When MgF2 (space group Fd-3m) is calculated with hybrid DFT (HSE06), the computed minimum direct band gap is 8.58 eV. Experimentally, MgF2 (P42/mnm) has an optical gap of 11.8 eV (single crystal, approximate one-photon absorption edge).
We ran DFT (r2SCAN) on Li2HfN2 (space group No. 164) and found that its computed minimum direct band gap is 3.12 eV.
When ordered AgInSe0.5S1.5 (space group No. 5) is calculated with G₀W₀@r2SCAN (with r2SCAN's spin-orbit coupling added), the computed Eg,dir − Eg (G0W0+SOC) is 0.00 eV.
When AgBi6Zr6S19Cl5 (space group No. 11) is calculated with r2SCAN+rVV10, the magnetic moment per atom is 0.00 μB/atom.
We ran r2SCAN+U on CaPbV2O8 (space group C2) and found that its density is 4.97 g/cm^3.
We ran r2SCAN+rVV10 on RbCu2TaSe4 (space group No. 119) and found that its cell volume per atom is 28.8 Å³/atom. Experiment gives RbCu2TaSe4 (Ama2) a volume of 26.66 Å³/atom (diffraction).
When the (111) surface of TiRu4AlSi2 (space group No. 123) is calculated with DFT (r2SCAN), the E_surf is 2.79 J/m2.
When GaZr2SiTe2 (space group P-4m2) is calculated with DFT (r2SCAN), the heat of formation is -0.82 eV atom⁻¹.